First-principles data

HSE06 hybrid DFT predicts that V2TiCN2 (space group P-6m2) has a magnetization M of 0.35 μB/atom.

DFT (PBEsol) predicts that defect chalcopyrite mercury gallium telluride has a mass per unit volume of 6.440 g/cm³, a mean nearest-neighbour distance of 2.661 Å, a length of lattice vector a of 6.095 Å, a lattice constant c of 11.80 Å and a Hg-site bond length averaged over the 4 nearest neighbours of 2.816 Å. Experiment gives HgGa2Te4 (I-4) a density of 6.42 g/cm³ (direct experimental density, not x-ray) and a = 6.025 Å (tetragonal defect chalcopyrite type).

MS2 predicts that germanium(IV) sulfide-II has an average electron effective mass of 0.77 m_0.

DFT (PBE) gives tetragonal magnesium difluoride (+1% uniaxial strain along [001]) an average electron effective mass of 0.53 m_0.

DFT (PBEsol) predicts that silver hydrogen fluoride (space group R-3m) (remark: doubtful; without LO-TO splitting) has a top zone-centre optical mode of 1578 cm⁻¹.

GFN1-xTB (tight binding) predicts that ordered Ge0.5Si0.5C (space group P-4m2) (-0.5% uniaxial strain along [001]) has a theoretical minimum direct band gap of 3.129 eV.

r2SCAN meta-GGA gives Ga2Zn (space group Fm-3m) a N(E) within ~0.2 eV of EF of 0.318 states/eV per atom, a Drude plasma energy ħω_p averaged over directions of 9.227 eV and a ρ0λ averaged over transport directions of 8.090 10⁻¹⁶ Ω m².

DFT (PBEsol) gives AlYN2 (space group P3m1) (+1.5% biaxial strain in the (0001) plane) a length of lattice vector a of 3.514 Å, a lattice constant c of 5.338 Å, a mass per unit volume of 4.186 g/cm³, a mean nearest-neighbour distance of 1.984 Å, a min. Al–1NN distance of 1.856 Å and a longest Al bond length in the first coordination shell of 2.078 Å.

HSE06@PBE predicts that magnesite (MgCO3) (space group R-3c) (+1.6% biaxial strain in the (10-10) plane) has a theoretical minimum direct band gap of 7.646 eV.

DFT (PBEsol) gives layered LiCoO2 (space group R-3m) (at 5 GPa) a Voigt–Reuss–Hill shear modulus of 102.2 GPa, a Young's modulus (Voigt–Reuss–Hill average) of 258.4 GPa, a c11 of 399.3 GPa, a c12 of 130.5 GPa, a c13 of 96.66 GPa and a c33 of 251.3 GPa. When LiCoO2 (R-3m) at ambient pressure is measured, the shear modulus is 80 GPa (pulse-echo ultrasound) and the Young's modulus is 191 GPa (nanoindentation).

DFT (PBEsol) predicts that ordered Mg0.5Cd0.5Se (space group P-4m2) has a theoretical energy band gap of 1.43 eV.

DFT (PBEsol) gives corundum-type gallia (at 12 GPa) (remark: without LO-TO splitting) a top zone-centre optical mode of 722 cm⁻¹. Experiment gives Ga2O3 (corundum, R-3c) a highest zone-centre phonon of 686.7 cm⁻¹ (film, Raman scattering).